DFT-PBEsol predicts that half-Heusler titanium nickel stannide has a longitudinal velocity of sound of 5.68 km/s, a shear sound velocity of 3.17 km/s and a characteristic Debye temperature Θ of 410 K. Experimentally, it has a Debye temperature of 417 K (calorimetric, low-temperature specific heat).
B3LYP predicts that triclinic lanthanum copper manganese sulfide (La4Cu6MnS10) [P-1, no. 2] has an average volume per atom of 20.6 Å³ per atom. In experiments on it, the volume is 19.36 Å³/atom (diffraction).
DFT-r2SCAN predicts that tetragonal silver indium ditelluride (AgInTe2) [I-42d, no. 122] has a lattice parameter along the a axis of 6.524 angstrom and a c of 12.823 angstrom. In experiments on AgInTe2 (I-42d), a = 6.43, c = 12.64 Å (chalcopyrite, polycrystal, X-ray powder diffraction).
HSE06+D3 predicts that tetragonal ClNa3O4W [P4/nmm, no. 129] has an average volume per atom of 15.9 Å³ per atom. Experiment gives it a volume of 16.83 Å³/atom (293 K, diffraction).